Ge1 Si1 Zr2 (No. 47)
functional: LAK
volume: 19.4 A^3/atom

Ga1 In3 Se4 (No. 156)
functional: MACE-MPA-0+D3(BJ) (machine-learned potential)
remark: without LO-TO splitting
ω_max(Γ): 252 1/cm

Hf1 O4 W1 (No. 65)
functional: revPBE
volume: 12.4 A^3/atom

Ag2 Br1 F1 (No. 38)
functional: PBEsol
formation energy: -0.57 eV/atom

Cu (Fm-3m)
functional: PBE
volume: 12.0 A^3/atom
experiment: volume 11.81 Å³/atom (diffraction)

Ga1 N2 Sc1 (No. 156)
functional: PET-MAD-S 1.6 (machine-learned potential)
bulk modulus: 154 GPa

Co1 Fe1 N2 (No. 115)
functional: PBE
minimum optical phonon frequency ω_min at the Γ point (imaginary modes negative): 143.5 1/cm

Al4 Sr1 (No. 139), [001] axis strained uniaxially by -1.5%
functional: PBE
mean ε_trans: 0.440 %